Simulation summary

## AlGaN2 (space group #115), v_N⁰ (next to 2 Al and 2 Ga), 32-atom host supercell
PBEsol+D3 results
calculated largest eigenvalue gap in the neighborhood of the Fermi level: 2.078 eV
calculated highest occupied to lowest unoccupied eigenvalue gap: 0.000 eV

## 2H-Ag(0001) slab, 9.5 Å thick film
LDA results
surface energy: 1.2 J/m2
experiment: Ag (Fm-3m): mean surface energy 1.14 J/m² (crystal-vapour)

## rock-salt CsCl(001) slab (space group #225), 3.4 Å thick film
PBE results
CBM depth below vacuum: 1.3 eV

## LiAgSe (space group P21), neutral Li interstitial, 24-atom cell, from the pure elements
PBEsol results
E_f: -0.2 eV

## HfVO4, thin (010)-oriented layer, ~13 Å thick ({110} of the parent tetragonal lattice), outermost O replaced by Se
r2SCAN results
calculated energy gap: 0.0 eV

## CuGaSTe (space group #24), Cl_S, substitution level 1/8
PBE results
a-axis lattice constant: 5.813 Å
b lattice parameter: 5.867 Å
lattice parameter c: 11.46 Å
⟨d_NN⟩ (dopant site, 4-fold coordination): 2.893 Å
volume change per atom: 3.528 %

## WSnTe2Se2 (space group P-1)
optB88-vdW results
average DOS within approximately ±0.4 eV of the Fermi level: 0.518 states/eV per atom

## Ga2AlAs2Sb (space group #156), Al_i⁰, 24-atom cell, chemical potentials of the pure elements
rSCAN results
remark: doubtful: it includes the strain energy of another functional's geometry
E_f: 2.3 eV

## Ga2AlIn3P4As2 (space group #8)
r2SCAN results
cell volume per atom: 24 Å^3/atom

## rutile-type ZrO2
MS2 results
remark: doubtful: it includes the strain energy of another functional's geometry
E_f: -3.6 eV/atom
experiment: ZrO2 (phase not stated): formation enthalpy -1095 kJ/mol, or -3.782 eV/atom (298 K)

## ThGeTe(100) slab (space group #139), 4.2 Å thick film
r2SCAN results
CBM depth below vacuum: 4.9 eV

## InGa3S4 (space group P3m1), neutral O interstitial, 32-atom cell
PBE+D3(BJ) results
maximum displacement of a host atom from its unrelaxed position: 0.473 Å

## TiNiCu (space group #107), Fe_Ni, substitution level 1/9
LDA results
a-axis lattice constant: 3.053 Å
lattice parameter c: 7.770 Å
⟨d_NN⟩ (dopant site, 10-fold coordination): 2.518 Å
volume change per atom: -0.001 %

## PdNiBi2 (space group P-3m1), (10-10) surface, 3.7 Å film
PET-OMat-S (machine-learned potential) results
surface energy: 0.6 J/m2

## bcc Fe(110) slab (space group #229), 22.0 Å thick film
PBEsol results
remark: doubtful: it includes the strain energy of another functional's geometry
surface energy: 2.9 J/m2
experiment: Fe (Im-3m): mean surface energy 2 J/m² (rounded value)

## MoAl5 (space group P6322), Cd substituting for Al (site 2 of 3), 1 in 30
r2SCAN results
a-axis lattice constant: 4.896 Å
lattice parameter c: 8.839 Å
⟨d_NN⟩ (dopant site, 12-fold coordination): 2.830 Å
volume change per atom: 1.278 %

## In3Ga3SeS2Te3, sheet
PBE results
remark: doubtful
ionization potential (IP): 4.6 eV

## Fe3Co2Ni (space group #123), Co_Ni⁰, 24-atom cell, chemical potentials of the pure elements
optB88-vdW results
remark: doubtful: it includes the strain energy of another functional's geometry
E_f: -0.2 eV

## In2O3(0001) slab (space group #152), 4.9 Å thick film
PBE results
CBM depth below vacuum: 5.5 eV
experiment: In2O3 (Ia-3): electron affinity 4.5 eV

## TaMoSe2S2 (space group #8), freestanding sheet, 2-layer stack
PBE+D3(BJ) results
calculated energy gap: 0.0 eV

## FeAu7 (space group #139), vanadium at the Fe position, substitution level 1/4
PBEsol results
a-axis lattice constant: 5.712 Å
lattice parameter c: 8.149 Å
⟨d_NN⟩ (dopant site, 12-fold coordination): 2.878 Å
volume change per atom: 0.389 %

## BaSnHfZrO6 (space group #42)
PBE0@PBE results
calculated energy gap: 4.9 eV

## rutile GeO2 (space group P42/mnm), Ag substituting for Ge, 12.5% Ag
PBE+D3(BJ) results
calculated highest occupied to lowest unoccupied eigenvalue gap: 0.000 eV

## ZrMo2O8 (space group #164), freestanding sheet, 1-layer-thick film
PBE+D3(BJ) results
calculated energy gap: 3.2 eV

## TaSeS, freestanding sheet
LDA results
remark: doubtful
average DOS within approximately ±0.4 eV of the Fermi level: 0.615 states/eV per atom

## GaAl2Sb3(100) slab (space group #44), 8.7 Å thick film
HSE06@PBE results
calculated energy gap: 1.2 eV

## CsKAgSbCl6 (space group F-43m)
PBEsol results
electron effective mass m*: 0.35 m₀

## Hf2TiSnO8 (space group P2)
PBE results
E_f: -2.9 eV/atom

## Al8PAs7 (space group Cm)
PBE results
harmonic mean of the directional hole effective masses: 0.244 m₀

## hR6-CaSi2(11-20) slab, 7.7 Å thick film
r2SCAN results
calculated energy gap: 0.0 eV
experiment: bulk CaSi2 (6-layer polytype, R-3m): band gap 0 eV (metallic, no gap)

## TaW3S6Te2 (space group #156)
PBE+D3(BJ) results
remark: doubtful
average DOS within approximately ±0.4 eV of the Fermi level: 0.242 states/eV per atom

## rock-salt TaC (space group Fm-3m), neutral C vacancy, 32-atom cell
r2SCAN results
average outward displacement of the defect's nearest neighbors: 0.022 Å
maximum displacement of a host atom from its unrelaxed position: 0.022 Å